Task: estimate the HSE result for BaTi2O5 (C2/m) (at 4 GPa).
Answer: calculated electronic band gap 3.33 eV
When BaTi2O5 (C2) is measured, the optical gap is 3.4 eV (roughly, at an unstated temperature, from the optical absorption edge, on a single crystal).

Task: estimate the r²SCAN result for Mg$_2$SiSe$_4$ (Fd$\bar{3}$m, #227).
Answer: min. optical phonon freq. at Γ (imag. as negative) 74.53 cm-1

Q: What does PET-OMat-S (machine-learned potential) give for TaW$_5$Nb$_4$ (P4/mmm, #123)?
A: The bulk modulus K is 228 GPa.

Task: estimate the AM05 result for AuLaO$_2$ (Pnnm, #58) (+1.5% biaxial strain in the (010) plane).
Answer: strain energy 3.323 meV/atom and direction-averaged in-plane stress σ$_{ip}$ (positive for tension) 2.281 GPa

Q: What does HSE give for Ru$_2$O$_3$ (Cmcm, #63)?
A: The calculated electronic band gap is 0.00 eV.

Q: What does HSE give for AlNiLa$_2$O$_6$ (R$\bar{3}$, #148) (spins alternating (0001) planes)?
A: The magnetic moment per atom is 0.00 μB/atom.

Q: What does GGA-PBEsol give for Ba$_3$P$_2$O$_8$ (R$\bar{3}$m, #166)?
A: The calculated electronic band gap is 5.36 eV.

Q: What does HSE give for Ba4Ta2O9 (P63/m) (+2.4% uniaxial strain along [1-100])?
A: The calculated electronic band gap is 5.59 eV.

Q: What does GGA-PBEsol give for PuNa₃O₄ (Fmmm) (+3.6% biaxial strain in the (001) plane)?
A: The maximum local spin moment is 2.634 Bohr magnetons, the strain energy is 12.92 meV/atom and the direction-averaged in-plane stress σ$_{ip}$ (positive for tension) is 4.224 GPa.

Task: estimate the GGA-PBEsol result for Al$_3$In$_2$P$_3$S$_3$ (Pmm2, #25).
Answer: V/N 22.9 Å³/atom

Task: estimate the GGA-PBEsol result for Al$_6$Ir$_5$Pt (Cmmm, #65).
Answer: calculated electronic band gap 0.00 eV

Task: estimate the SCAN result for SnTiBr6 (C2/m) (remark: doubtful).
Answer: directional harmonic mean hole mass ⟨1/m$_h$*⟩⁻¹ 0.310 m₀

Q: What does TASK give for SiO$_2$ (P6$_3$22, #182) (-1.6% uniaxial strain along [11-20])?
A: The E$_{onset}$ (α = 10 μm⁻¹) is 10.84 eV, the 589 nm reflectivity is 2.442 %, the n at 589 nm is 1.370, the optical constant k at λ = 589 nm is 0.000, the n at 193 nm is 1.426 and the optical constant k at λ = 193 nm is 0.000.
In experiments on unstrained SiO2 (quartz, P3121), the refractive index is 1.5442 (at 589 nm, 293 K).

Task: estimate the r2SCAN+D3(BJ) result for TeAsBr (P3m1, #156).
Answer: directional harmonic mean hole mass ⟨1/m$_h$*⟩⁻¹ 0.650 m₀

Task: estimate the GGA-PBEsol result for RaN$_2$ (C2/c, #15) (+0.75% biaxial strain in the (010) plane).
Answer: density of states N(E) averaged over approximately E$_F$ ± 0.2 eV 0.567 states/eV per atom, strain energy 0.422 meV/atom and direction-averaged in-plane stress σ$_{ip}$ (positive for tension) 0.637 GPa

Task: estimate the HSE result for InPdPt$_2$Mg$_4$ (R$\bar{3}$m, #166).
Answer: calculated electronic band gap 0.00 eV